According to SevenNet-0 (machine-learned potential), ScTiFe4 (space group F-43m) (remark: without LO-TO splitting) has a highest phonon wavenumber at q = 0 (without LO–TO splitting) of 350 1/cm.
According to rev-vdW-DF2, Rb2LiIrBr6 (space group P-3m1) has an electron effective mass of 0.90 m₀.
According to MACE-MPA-0 (machine-learned potential), monoclinic ordered Rb0.5K0.5O (space group C2/c) has a bulk modulus K of 29 GPa.
According to r²SCAN, Ba2CaWO6 (space group C2/m) (-2% uniaxial strain along [001]) has a lattice parameter a of 10.24 angstrom, a b-axis lattice constant of 5.981 angstrom, a c-axis length of 5.843 angstrom, a D_calc of 6.709 g/cm³, an average nearest-neighbor distance of 2.124 angstrom and a minimum distance from Ba to its nearest neighbors of 2.757 angstrom.
At the DD-PBE0 level, MgZnGeS4 (space group I-4) shows a computed bandgap of 3.83 eV.
According to r²SCAN, AlB2P3 (space group P3m1) has a cell volume per atom of 14.4 Å3/atom.
At the r²SCAN level, WNi3Ga2 (space group P4/mmm) shows a phonon-limited basal-plane resistivity at 300 K of 13.64 uOhm cm, an e-ph resistivity at 300 K (I ∥ c) of 18.51 uOhm cm, an e-ph coupling constant of 0.428 and a mean free path le of conduction electrons at 300 K of 7.178 nm.
At the PBE0 level, rhombohedral CdHfO3 (space group R-3) shows a computed bandgap of 5.34 eV.
According to r²SCAN, TaNbZnNi (space group P4mm) has a ρ(300 K) of 34.5 uOhm cm.
At the HSE level, tetragonal Sc3Ir2In (space group P4/mmm) shows a mean density of states in a window of roughly ±0.2 eV centred on EF of 0.190 states/eV per atom.
According to HSE06+D3(BJ), orthorhombic SiTe2 (space group Ibam) (-0.75% biaxial strain parallel to (001)) has a cell volume per atom of 30.6 Å3/atom.
According to GGA-PBEsol, Hf2SnVO8 (space group Cmm2) has a magnetic moment of 0.08 Bohr magnetons per atom.
At the HSE level, cubic Ag3AsSe4 (space group P-43m) (-2.4% biaxial strain parallel to (111)) (remark: doubtful) shows a computed minimum direct band gap of 0.695 eV.
At the SG4 level, tetragonal InPO4 (space group I-4) shows a shear modulus (VRH average) of 9.75 GPa, an aggregate Young's modulus Y (VRH) of 24.46 GPa, a C11 of 35.23 GPa, a C12 of -0.92 GPa and a C13 of 14.08 GPa.
At the GGA-PBEsol level, monoclinic GeSiN2O (space group Cm) (remark: without LO-TO splitting) shows a highest phonon wavenumber at q = 0 (without LO–TO splitting) of 975 1/cm.
According to PBEsol+U, cubic Zr3MnO (space group Pm-3m) (uniaxial strain ∥ [110]: -3%) (remark: doubtful) has a ΔE vs. the undeformed cell of 7.631 meV/atom and a uniaxial stress (tension positive) of -4.528 GPa.
At the PBEsol+D3(BJ) level, CdI2-type SiS2 (space group P-3m1) (uniaxial strain ∥ [11-20]: +1%) (remark: without LO-TO splitting) shows a highest phonon wavenumber at q = 0 (without LO–TO splitting) of 581 1/cm. Experimentally, unstrained SiS2 (bulk chain structure of edge-sharing tetrahedra, Ibam) has a highest zone-centre phonon of 630 cm⁻¹ (Raman).
According to LAK, rhombohedral AlSiP (space group R3m) ((11-20) plane strained biaxially by +2.25%, remaining dimensions unchanged) has a computed bandgap of 1.65 eV.
According to HSE12, rhombohedral CsNbO3 (space group R3m) has an electron effective mass of 1.43 m₀.
At the HSE level, orthorhombic Cs2CdS2 (space group Ibam) (+1.6% biaxial strain parallel to (010)) shows a computed bandgap of 3.20 eV.
At the r²SCAN+SOC level, orthorhombic Cd2SnO4 (space group Pbam) (-1.2% biaxial strain parallel to (100)) shows a ΔE vs. the undeformed cell of 2.858 meV/atom and an avg. in-plane stress (+ = tension) of -3.058 GPa.
At the HSE12 level, monoclinic AlBN2 (space group Cm) shows a computed bandgap of 4.01 eV.
At the HSE level, rhombohedral ordered Sn0.1Ge0.3Si0.6 (space group R3m) (-1.2% biaxial strain parallel to (0001)) shows a computed bandgap of 0.50 eV.
According to DFT-LDA, tetragonal SrYZn (space group P4/nmm) has a computed bandgap of 0.00 eV.